Computed values

According to WC, Mg2AgInSe4 (magnesium silver indium selenide) (space group Cm) has a cell volume per atom of 27.2 Å3/atom.
At the Stillinger-Weber (force field) level, Hg5Zn2Se7 (mercury zinc selenide) (space group I-4m2) shows a cell volume per atom of 26.5 Å3/atom.
At the PET-OMAD-S (machine-learned potential) level, CaRbSbI6 (space group P312) (ε_biax = -0.75% in the (0001) plane) shows a cell volume per atom of 46.6 Å3/atom.
At the DFT (LDA) level, FeSi2 (iron silicide) (space group Fm-3m) (ε_biax = +0.5% in the (111) plane) shows a cell volume per atom of 12.4 Å3/atom. In experiments on unstrained FeSi2 (P4/mmm), the volume is 12.47 Å³/atom (diffraction).